Computed values

3R-LaCuO2, Eu_La defect, 6.25% Eu-doped
functional: GGA-PBEsol
unit cell dimension a: 3.814 Å
lattice constant c: 16.75 Å
mean dopant-site bond length (CN = 6): 2.372 Å
change in average atomic volume: -0.534 %

Ti-Ni-Al compound Ti2Ni2Al (No. 127), Cu_Ni defect, site fraction 1/12
functional: r2SCAN meta-GGA
unit cell dimension a: 6.738 Å
lattice constant c: 3.052 Å
mean dopant-site bond length (CN = 9): 2.576 Å
change in average atomic volume: 0.498 %

β-Ge3N4 (P63/m), Sb substituting for N (site 2 of 2), 1 in 16
functional: r2SCAN meta-GGA
unit cell dimension a: 8.311 Å
lattice constant c: 3.100 Å
mean dopant-site bond length (CN = 3): 2.398 Å
change in average atomic volume: 7.131 %

cooperite (platinum monosulfide), Al_Pt defect, site fraction 1/16
functional: r2SCAN meta-GGA
unit cell dimension a: 3.485 Å
lattice constant c: 6.152 Å
mean dopant-site bond length (CN = 4): 2.413 Å
change in average atomic volume: 0.039 %

Ti4AuN3 (titanium gold nitride) (No. 194), B_N defect (site 2 of 2), 16.7% B-doped
functional: r2SCAN meta-GGA
unit cell dimension a: 3.027 Å
lattice constant c: 23.48 Å
mean dopant-site bond length (CN = 6): 2.182 Å
change in average atomic volume: 2.284 %

Y2Sc5GaN8 (yttrium scandium gallium nitride) (No. 21)
functional: r2SCAN meta-GGA
unit cell dimension a: 6.506 Å
lattice constant b: 9.127 Å
lattice constant c: 6.508 Å

Zr3Ge2SiN8 (No. 44), In_Zr defect (6-fold site), site fraction 1/6
functional: GGA-PBEsol
unit cell dimension a: 5.918 Å
lattice constant b: 6.166 Å
lattice constant c: 9.147 Å
mean dopant-site bond length (CN = 6): 2.245 Å
change in average atomic volume: 0.701 %

Hf3SiO8 (No. 215), Bi_Si defect, site fraction 1/4
functional: HSE06 hybrid DFT
unit cell dimension a: 5.050 Å
mean dopant-site bond length (CN = 4): 2.071 Å
change in average atomic volume: 3.236 %

CaPt3PdB (calcium platinum palladium boride) (No. 191)
functional: r2SCAN meta-GGA
unit cell dimension a: 5.446 Å
lattice constant c: 7.569 Å

V2MoRu (P4/mmm)
functional: r2SCAN meta-GGA
unit cell dimension a: 4.275 Å
lattice constant c: 3.013 Å

Cs3KS2 (cesium potassium sulfide) (No. 115), Sr_Cs defect (site 2 of 3), site fraction 1/12
functional: r2SCAN meta-GGA
unit cell dimension a: 5.675 Å
lattice constant c: 8.021 Å
mean dopant-site bond length (CN = 4): 3.053 Å
change in average atomic volume: 0.715 %

Mn3FeSi4 (R3), Au substituting for Fe, 1 in 4
functional: GGA-PBEsol
unit cell dimension a: 6.344 Å
lattice constant c: 7.772 Å
mean dopant-site bond length (CN = 13): 2.653 Å
change in average atomic volume: 2.379 %

Pd-Ni-In compound Pd3Ni3In14 (No. 160), Tl_In defect (next to 4 In and 3 Ni), site fraction 1/28
functional: r2SCAN meta-GGA
unit cell dimension a: 13.24 Å
lattice constant c: 8.088 Å
mean dopant-site bond length (CN = 7): 2.925 Å
change in average atomic volume: 0.379 %

Y2ScGa9 (P4/mmm)
functional: GGA-PBEsol
unit cell dimension a: 4.154 Å
lattice constant c: 12.50 Å

La6As2P3Se (No. 2), Si_As defect, site fraction 1/6
functional: r2SCAN meta-GGA
unit cell dimension a: 4.326 Å
lattice constant b: 8.671 Å
lattice constant c: 9.679 Å
mean dopant-site bond length (CN = 6): 3.067 Å
change in average atomic volume: 0.297 %

In2GaP2As (Cm), Pb substituting for In (next to 1 As and 3 P), 1 in 12
functional: r2SCAN meta-GGA
unit cell dimension a: 13.72 Å
lattice constant b: 4.111 Å
lattice constant c: 5.867 Å
mean dopant-site bond length (CN = 4): 2.722 Å
change in average atomic volume: 1.382 %

Ni-Zn-Al compound Ni3ZnAl2 (No. 123), Cu_Al defect, site fraction 1/8
functional: r2SCAN meta-GGA
unit cell dimension a: 2.859 Å
lattice constant c: 8.516 Å
mean dopant-site bond length (CN = 8): 2.473 Å
change in average atomic volume: -0.667 %

V-Rh compound VRh8 (No. 139)
functional: r2SCAN meta-GGA
unit cell dimension a: 8.047 Å
lattice constant c: 3.781 Å
density: 11.86 g cm⁻³
average nearest-neighbor distance ⟨dNN⟩: 2.632 Å
minimum interatomic distance: 2.607 Å

Mg-Ti-Rh-Zn compound MgTiRh4Zn2 (No. 123), Cd_Zn defect (site 1 of 2), site fraction 1/8
functional: r2SCAN meta-GGA
unit cell dimension a: 4.295 Å
lattice constant c: 6.092 Å
mean dopant-site bond length (CN = 8): 2.681 Å
change in average atomic volume: 1.363 %

cubic monocalcium silicate perovskite (No. 221), Sr_Ca defect, site fraction 1/8
functional: r2SCAN meta-GGA
unit cell dimension a: 3.582 Å
mean dopant-site bond length (CN = 12): 2.561 Å
change in average atomic volume: 0.944 %

HfTi5NbN7 (Imm2), Mo substituting for Ti (site 5 of 5), 10% Mo
functional: r2SCAN meta-GGA
unit cell dimension a: 3.040 Å
lattice constant b: 4.319 Å
lattice constant c: 21.42 Å
mean dopant-site bond length (CN = 6): 2.192 Å
change in average atomic volume: 0.387 %

Ca-La-Co-Bi compound CaLa2CoBi (No. 10), Sr_La defect, site fraction 1/12
functional: r2SCAN meta-GGA
unit cell dimension a: 5.096 Å
lattice constant b: 5.174 Å
lattice constant c: 5.577 Å
mean dopant-site bond length (CN = 2): 2.900 Å
change in average atomic volume: 0.839 %

Rb4Ag2As2SeS7 (No. 1), dopant pair: middle
functional: HSE06 hybrid DFT
unit cell dimension a: 7.847 Å
lattice constant b: 11.31 Å
lattice constant c: 11.64 Å
d_min(Se–Se): 4.087 Å

CsCl-type ruthenium monosilicide, Pb_Ru defect, site fraction 1/16
functional: r2SCAN meta-GGA
unit cell dimension a: 2.954 Å
mean dopant-site bond length (CN = 8): 2.725 Å
change in average atomic volume: 4.243 %

CdI2-type palladium ditelluride
functional: GGA-PBEsol
unit cell dimension a: 4.039 Å
lattice constant c: 5.055 Å
expt.: a = 4.03, c = 5.12 Å (CdI2 type (C6))

Nb3WVC5 (niobium tungsten vanadium carbide) (No. 160)
functional: r2SCAN meta-GGA
unit cell dimension a: 3.115 Å
lattice constant c: 37.90 Å

Co-Pt-Al compound CoPtAl6 (No. 8)
functional: GGA-PBEsol
unit cell dimension a: 4.871 Å
lattice constant b: 2.827 Å
lattice constant c: 17.46 Å
density: 5.768 g cm⁻³
average nearest-neighbor distance ⟨dNN⟩: 2.647 Å
average distance from Pt to its 12 nearest neighbors: 2.713 Å

chalcopyrite ZnGeP2 (I-42d), Te substituting for Ge, 1 in 8
functional: r2SCAN meta-GGA
unit cell dimension a: 5.480 Å
lattice constant c: 10.90 Å
mean dopant-site bond length (CN = 4): 2.661 Å
change in average atomic volume: 2.803 %

Co-Ni compound Co5Ni2, thin (001)-oriented layer, ~11 Å thick ({210} of the parent cubic lattice)
functional: GGA-PBEsol
unit cell dimension a: 3.486 Å
lattice constant b: 7.715 Å
average nearest-neighbor distance ⟨dNN⟩: 2.367 Å
z_max − z_min of the atomic positions: 9.739 Å

GaAl2PSb2 (No. 44)
functional: HSE06 hybrid DFT
unit cell dimension a: 4.191 Å
lattice constant b: 12.57 Å
lattice constant c: 5.925 Å
density: 4.237 g cm⁻³
average nearest-neighbor distance ⟨dNN⟩: 2.475 Å
average distance from Ga to its 4 nearest neighbors: 2.554 Å

MgCd3Hg3S7 (magnesium cadmium mercury sulfide) (No. 1), Cu_Cd defect (site 1 of 3), site fraction 1/6
functional: r2SCAN meta-GGA
unit cell dimension a: 4.102 Å
lattice constant b: 9.242 Å
lattice constant c: 10.05 Å
mean dopant-site bond length (CN = 4): 2.310 Å
change in average atomic volume: -2.687 %

L12 Ni3Ge (Pm-3m)
functional: r2SCAN meta-GGA
unit cell dimension a: 3.533 Å
density: 9.368 g cm⁻³
average nearest-neighbor distance ⟨dNN⟩: 2.498 Å
average distance from Ge to its 12 nearest neighbors: 2.498 Å
expt.: a = 3.572 Å